compound; symmetry; case; method; remark; result; expt.
Sb2Se3; -; sheet; GGA-PBE; -; in-plane ⟨Y_2D⟩ 66.03 N/m; -
SrCuP; P6_3/mmc; -; DFT-LDA; doubtful; average DOS within approximately ±0.2 eV of the Fermi level 0.109 states/eV per atom; -
Ni2AgIn3; Cmmm; -; PET-OMat-S (machine-learned potential); without LO-TO splitting; highest phonon wavenumber at q = 0 (without LO–TO splitting) 214 cm⁻¹; -
TaVO5; I4mm; -; PET-OMat-S+D3(BJ) (machine-learned potential); -; atomic volume 17.4 Å^3/atom; TaVO5 (Pnma): volume 16.19 Å³/atom (diffraction)
GeSn2N4; R3m; -; GGA-PBEsol; -; atomic volume 12.1 Å^3/atom; -
AlGaMgO4; R3m; -; GGA-PBE; -; hole eff. mass (directional harmonic avg.) 0.974 m₀; -
RuPtCu2Al8; C2; (001) in-plane biaxial strain of +1%, no out-of-plane cell relaxation; GGA-PBEsol; -; calculated energy gap 0.00 eV; -
NaMoO3; R-3c; (0001)-plane biaxial strain: +0.5%; GGA-PBEsol; -; atomic volume 11.5 Å^3/atom; -
Li2Sn2O5; Ccc2; +1.5% [010] uniaxial strain, lateral dimensions fixed; GGA-PBEsol; doubtful; hole eff. mass (directional harmonic avg.) 3.394 m₀; -
MgTe; F-43m; -; GGA-PBE; -; "calculated density 3.660 g/cm³; mean nearest-neighbour (NN) spacing 2.818 Å; unit-cell edge length a 6.508 Å; mean Mg-site bond distance (CN = 4) 2.818 Å"; "a = 6.42 Å (zincblende); MgTe (wurtzite, P63mc): density 3.85 g/cm³"
Mg4Zn3O7; C2/m; C2/m order with 43% unlike pairs; rigid-ion Morse (force field); -; E − E(Cm ordering) -0.318 meV per atom; -
Si-XII; -; (0001)-plane biaxial strain: -2%; r2SCAN meta-GGA; -; "energy relative to the unstrained structure 10.02 meV per atom; average of the two in-plane principal stresses (tension taken as positive) -4.490 GPa"; -